Computed values

compound & symmetry & method & remark & volume per atom [Å³ per atom] & observed \\
\hline
germanium diiodide & R$\bar{3}$m, rhombohedral & rVV10 & - & 36.5 & GeI2 (P-6m2): volume = 32.94 Å³/atom (diffraction) \\
iron cobalt boride FeCo$_3$B$_4$ & Cmc2$_1$, orthorhombic & PET-OMat-S (machine-learned potential) & - & 7.8 & - \\
intermetallic Ni$_2$Cu$_5$ & Immm, orthorhombic & GGA-PBEsol & - & 11.0 & - \\
intermetallic Au$_4$Sn$_2$Bi$_3$ & C2/m, monoclinic & PET-OMAD-S (machine-learned potential) & doubtful: it relaxed to a cell whose proportions differ from the given one's by over 8% & 24.2 & - \\